{"formula": "HgZnS2", "sg": "P3m1", "case": "+2% biaxial strain in the (11-20) plane", "xc": "DFT-LDA", "volume [Å³ per atom]": 22.0}
{"formula": "Mo2Ti2CN3", "sg": "P3m1", "xc": "MACE-MPA-0 (machine-learned potential)", "shear modulus (Hill average) [GPa]": 127.8, "Young's modulus (Hill average) [GPa]": 340.0, "elastic constant C11 [GPa]": 534.7, "elastic constant C12 [GPa]": 211.6, "elastic constant C13 [GPa]": 216.2, "elastic constant C33 [GPa]": 670.6}
{"formula": "Cd3Zn2S3Se2", "sg": "Cm", "case": "[001], [010] shear strain component = +2.25%", "xc": "DFT (PBEsol)", "hole mass (harmonic mean over directions) [m_e]": 0.254, "energy relative to the unstrained cell [meV/atom]": 0.658, "shear stress [GPa]": 0.407}
{"formula": "TiSn2Te6", "sg": "P-3m1", "xc": "PBE+D3(BJ)", "density of states within about 0.2 eV of the Fermi level [states/eV per atom]": 0.567}
{"formula": "WMoS6", "sg": "P4mm", "xc": "rSCAN", "remark": "doubtful: it includes the strain energy of another functional's geometry", "formation energy [eV per atom]": -0.15}
{"formula": "WMoS4", "case": "two-dimensional crystal, biaxially strained in plane by -0.75%", "xc": "TPSS", "electron affinity [eV]": 4.05}
{"formula": "MgCd4ZnS6", "sg": "P3m1", "case": "(10-10)-plane biaxial strain: -1.2%", "xc": "DFT (PBEsol)", "hole mass (harmonic mean over directions) [m_e]": 0.447, "energy relative to the unstrained cell [meV/atom]": 2.029, "mean in-plane stress, positive in tension [GPa]": -1.038}
{"formula": "Al8P7As", "sg": "Cm", "xc": "PET-OMAD-S (machine-learned potential)", "volume [Å³ per atom]": 21.3}
{"formula": "CsMnAs3O9", "sg": "R3", "xc": "PBE+U", "formation energy [eV per atom]": -1.86}
{"formula": "In3AlN2Sb2", "sg": "Pmm2", "case": "-2.4% uniaxial strain along [010], other dimensions held", "xc": "DFT (PBEsol)", "mean distance to the nearest neighbour [Å]": 2.250, "shortest distance from Sb to its first shell of neighbours [Å]": 2.670, "longest distance from Sb to its first shell of neighbours [Å]": 3.299}
{"formula": "AuAgCd2", "sg": "Fm-3m", "case": "fixed AuAgZn2 cell", "xc": "DFT (PBEsol)", "remark": "without LO-TO splitting", "highest zone-center phonon frequency [cm⁻¹]": 205}
{"formula": "ZrWTe8", "sg": "P422", "xc": "r2SCAN meta-GGA", "remark": "doubtful: it includes the strain energy of another functional's geometry", "formation energy [eV per atom]": -0.29}
{"formula": "Hf3Bi2S3", "sg": "P-62m", "xc": "DFT (PBE)", "volume [Å³ per atom]": 24.4}
{"formula": "PbHgSeTe", "sg": "R3m", "case": "pressure: 1.5 GPa", "xc": "r2SCAN meta-GGA", "computed band gap [eV]": 0.00}
{"formula": "alpha-cristobalite germanium dioxide", "sg": "P4_12_12", "case": "(110)-plane biaxial strain: +0.8%", "xc": "DFT (PBEsol)", "strain normal to the (110) plane [%]": -0.489}
{"formula": "CoNi3Si4", "sg": "Pmc2_1", "case": "(001)-plane biaxial strain: +1.6%", "xc": "SevenNet-l3i5 (machine-learned potential)", "energy relative to the unstrained cell [meV/atom]": 3.116, "mean in-plane stress, positive in tension [GPa]": 2.603}
{"formula": "MnFe2Co2", "sg": "Imm2", "xc": "DFT (PBEsol)", "remark": "doubtful", "longest distance from Co to its first shell of neighbours [Å]": 2.461}
{"formula": "jacobsite (manganese ferrite)", "xc": "DFT (PBE)", "lattice constant a [Å]": 8.448, "density [g/cm³]": 5.081, "mean distance to the nearest neighbour [Å]": 1.950, "observed": "a = 8.51 Å (spinel, ceramic, fired at 1330 C in air), density 4.99 g/cm³ (jacobsite, spinel, 298 K, X-ray diffraction)"}
{"formula": "ThSbTe", "sg": "P4/nmm", "case": "(100)-plane biaxial strain: -2%", "xc": "r2SCAN meta-GGA", "remark": "doubtful", "density of states within about 0.2 eV of the Fermi level [states/eV per atom]": 0.420}
{"formula": "MoCl3", "case": "sheet", "xc": "DFT (PBEsol)", "remark": "not the ground state", "largest spin moment on one atom [μB]": 0.789}
{"formula": "indium antimonide", "case": "+2% uniaxial strain parallel to [001]", "xc": "revTPSS", "remark": "without LO-TO splitting", "highest zone-center phonon frequency [cm⁻¹]": 170, "observed": "unstrained InSb (zinc blende, F-43m): highest zone-centre phonon 180 cm⁻¹ (Raman spectroscopy)"}
{"formula": "MnNbBr6", "sg": "P-31m", "xc": "r2SCAN+rVV10", "net magnetic moment [μB per atom]": 0.50}
{"formula": "Y2GaAlO6", "sg": "P-6m2", "xc": "SevenNet-l3i5 (machine-learned potential)", "shear modulus (Hill average) [GPa]": 71.66, "Young's modulus (Hill average) [GPa]": 188.0, "elastic constant C11 [GPa]": 231.9, "elastic constant C12 [GPa]": 114.5, "elastic constant C13 [GPa]": 141.8, "elastic constant C33 [GPa]": 243.8}
{"formula": "VCoSi", "sg": "Pnma", "xc": "rVV10", "volume [Å³ per atom]": 12.2, "observed": "volume 12.23 Å³/atom (293 K, diffraction)"}